First-principles data

Crystal  Symmetry  System  Functional  Calculated E_g^dir [eV]  experiment
GaInS2(1 0 0) surface  Pmn2_1, orthorhombic  3.8 Å thin film  HSEsol  2.115  -
black orthorhombic cesium lead triiodide(0 1 0) surface  -  4.9 Å thin film  GGA-PBE  3.066  -
corundum-type In2O3  R-3c  (0001) surface, 7.3 Å film  AM05  1.738  In2O3 (Ia-3): optical gap 3.75 eV (direct, undoped)
Sb2STe2  R3m  sheet, 2 layers  HSE06@PBE  0.656  -
zinc-blende ZnS  F-43m  (110) surface, 5.7 Å film  HSE06@PBE  3.649  bulk ZnS (zincblende, F-43m): band gap 3.54 eV (300 K, direct)
wurtzite gallium phosphide(10-10) surface  P6_3mc, hexagonal  9.9 Å thin film  GGA-PBE  1.523  GaP (wurtzite, P63mc): band gap 2.13 eV (nanostructure, 4 K)
GeSSeSn  P2_1/m, monoclinic  -  HSE06@PBE  1.437  -
Al2AsP(11-20) surface  P3m1, trigonal  5.9 Å thin film  PBE+D3(BJ)  1.400  -
Ge5STe4(0 1 0) surface  Cm, monoclinic  6.2 Å thin film  GGA-PBE  0.699  -
silver tetrachloroaluminate  C2/m, monoclinic  isolated sheet, 2 ML  HSE06@PBE  4.794  -
Ge2SSe2Sn  P3m1, trigonal  -  GGA-PBEsol  0.199  -
Hg2Te3Zn  -  (010) slab, roughly 13 Å in thickness, a {110} face of the cubic parent, outermost tellurium substituted with sulfur  RPBE+D3  0.430  -